DFT results

DFT (PBEsol) run on MnFe₄CoNi₂ (P2/m, #10), neutral vacancy on the Fe sublattice (V_Fe) (next to 2 Co, 4 Fe, 2 Mn and 4 Ni), periodic cell with 32 atoms (remark: doubtful) finished: mean density of states in a window of roughly ±0.4 eV centred on E_F = 1.152 states/eV per atom, spin polarisation near the Fermi level = -8.66 %, cell spin magnetic moment = 32.37 Bohr magnetons, maximum site-projected spin moment = 2.523 Bohr magnetons
DFT (r2SCAN) run on TaMoFe₄ (F4̄3m, #216), neutral Fe antisite on the Ta site (Fe_Ta), periodic cell with 24 atoms finished: mean density of states in a window of roughly ±0.4 eV centred on E_F = 0.784 states/eV per atom, spin polarisation near the Fermi level = 12.17 %, cell spin magnetic moment = 43.15 Bohr magnetons, maximum site-projected spin moment = 3.167 Bohr magnetons
DFT (r2SCAN) run on Fe₃Co₂ (I4/mmm, #139) finished: lattice parameter a = 2.835 Å, c = 14.30 Å
hybrid DFT (HSE06) run on PdF₄ (I4₁md, #109) finished: volume = 13.0 Å^3/atom; vs lab value: PdF4 (Fdd2): volume 12.57 Å³/atom (diffraction)
DFT (PBEsol) run on Nb₁₃Au₃ (Pmmm, #47), neutral vacancy on the Nb sublattice (V_Nb) (site 4 of 6), periodic cell with 32 atoms finished: mean density of states in a window of roughly ±0.4 eV centred on E_F = 1.051 states/eV per atom
optPBE-vdW run on TaNbV₂O₆ (R3, #146) finished: mean density of states in a window of roughly ±0.4 eV centred on E_F = 0.422 states/eV per atom, spin polarisation near the Fermi level = 6.40 %, maximum site-projected spin moment = 1.976 Bohr magnetons
hybrid DFT (HSE06) run on BaCa2Sn (Cmcm), (110) surface, 9.5 Å film finished: electron work function = 3.23 eV
optB88-vdW run on BaPdSb2 (P21/m), neutral Pd vacancy, 32-atom cell finished: mean density of states in a window of roughly ±0.4 eV centred on E_F = 0.443 states/eV per atom
DFT-LDA run on ordered Nb₃Se₀.₂₅S₀.₇₅ (Fm3̄, #202) (remark: doubtful: it includes the strain energy of another functional's geometry) finished: enthalpy of formation = -0.30 eV per atom
hybrid DFT (HSE06) run on Ca₂NiC₂ (P3̄m1, #164), (010) face, 4.4 Å thick film finished: calculated energy gap = 0.00 eV
r2SCAN+rVV10 run on La₂Y₂O (P4/mmm, #123), neutral Y antisite on the La site (Y_La), periodic cell with 30 atoms finished: mean density of states in a window of roughly ±0.4 eV centred on E_F = 0.946 states/eV per atom
DFT-LDA run on PbCdSn₂Se₄ (Pmmm, #47), neutral vacancy on the Sn sublattice (V_Sn), vs. pure elements, 32 atoms/cell (remark: doubtful: it includes the strain energy of another functional's geometry) finished: formation energy E_f = 1.23 eV
optB88-vdW run on V₅Si (Cmmm, #65), (010) face, 6.1 Å thick film finished: mean density of states in a window of roughly ±0.2 eV centred on E_F = 1.663 states/eV per atom
DFT (r2SCAN) run on cinnabar-type HgSe (P3221), Mo substituting for Hg, 1 in 12 (remark: doubtful: the moment doesn't fit the electron count, so bands are partly filled on this k-mesh) finished: calculated width of the largest electronic gap close to E_F = 0.475 eV, calculated energy gap between occupied and unoccupied states = 0.000 eV; vs lab value: undoped HgSe (F-43m): band gap 0.0 eV (zero-gap material)
DFT-LDA run on NaTlS₃ (Cm, #8), P incorporated on the S sublattice (P_S) (next to 2 S), 1 of 18 replaced (remark: doubtful: it includes the strain energy of another functional's geometry) finished: ΔE_sub = 0.40 eV
M06-SX run on ordered MgTe₀.₂₅Se₀.₇₅ (Pm3̄m, #221) finished: calculated energy gap = 2.35 eV
LAK run on Mg2ScZn (F-43m), neutral Sc vacancy, 32-atom cell, from the pure elements (remark: doubtful: it includes the strain energy of another functional's geometry) finished: formation energy E_f = -0.32 eV
DFT (r2SCAN) run on elpasolite Cs₂NaLaCl₆, Ca incorporated on the Na sublattice (Ca_Na), 1 of 4 replaced finished: ΔE_sub = 0.62 eV
r2SCAN+rVV10 run on BiMnO₃ (Pnma, #62), (001) face, 5.4 Å thick film finished: magnetization M = 0.80 μB/atom
Hartree-Fock run on NaBrF₂ (P6₃/mmc, #194), Te incorporated on the Br sublattice (Te_Br), 1 of 8 replaced (remark: doubtful: the cell's symmetry or starting geometry may have kept it from a lower structure) finished: cell spin magnetic moment = 1 Bohr magnetons
DFT-LDA run on InSn (Pmmn), (001) surface, 6.7 Å film (remark: doubtful) finished: electron work function = 4.51 eV
DFT (PBEsol) run on hexagonal close-packed Al finished: volume = 16.3 Å^3/atom; vs lab value: Al (Fm-3m): volume 16.41 Å³/atom (diffraction)
DFT (r2SCAN) run on BaZn₂Si₂ (I4/mmm, #139), neutral O at an interstitial site (Oᵢ), periodic cell with 25 atoms finished: largest displacement of a host atom = 0.463 Å
MACE-MPA-0 (machine-learned potential) run on Al₇As₄Sb₃ (Imm2, #44), neutral Al antisite on the As site (Al_As) (site 2 of 2), vs. pure elements, 28 atoms/cell finished: formation energy E_f = 2.34 eV